Calculated properties

formula	space group	system	theory	calculated direct band gap [eV]	experimental value
ZnS	No. 156	(11-20) biaxial strain, ε = -1%	HSEsol	3.273	unstrained ZnS (F-43m): band gap = 3.7 eV (295 K, optical transmission)